First-principles data

1. HfSnSi2O8 (Cmm2), N substituting for O (site 4 of 4), 1 in 16: HSE06@PBE theoretical widest band gap in the vicinity of the Fermi level 3.059 eV, theoretical energy gap between occupied and unoccupied states 3.059 eV, total magnetization of the cell 1 Bohr magnetons, max. atomic spin moment m_s 0.292 Bohr magnetons
2. AlInGa2S6 (R3, No. 146): RPBE reciprocal of the direction-averaged inverse hole effective mass 0.635 m_e
3. Al3BN4 (P-42m, No. 111), Be substituting for Al (BeAl) (site 2 of 2), under +2.4% of biaxial strain in the (001) plane, 1 in 12: HSEsol theoretical widest band gap in the vicinity of the Fermi level 3.760 eV, theoretical energy gap between occupied and unoccupied states 0.000 eV
4. zinc-blende CdTe (F-43m, No. 216): revPBE+D3(BJ) mean atomic volume 34 Å³/atom [experiment: volume = 34.01 Å³/atom (diffraction)]
5. CoNiCu (I4mm), (110) surface, 7.0 Å film: MACE-MPA-0 (machine-learned potential) surface energy σ 2.0 J m⁻²
6. 2H-WSSe (P63mc), sheet, 2 layers: rSCAN (remark: doubtful) ionization potential 4.5 eV
7. AgCu3O2 (110) surface (Cmce, No. 64), 8.7 Å film: DFT-LDA theoretical band gap 0.2 eV
8. Ge3STe2 (Cm, No. 8): SevenNet-0 (machine-learned potential) (remark: doubtful: it relaxed to a cell whose proportions differ from the given one's by over 8%) lowest ω_opt(Γ) (< 0 if imaginary) 51.07 cm⁻¹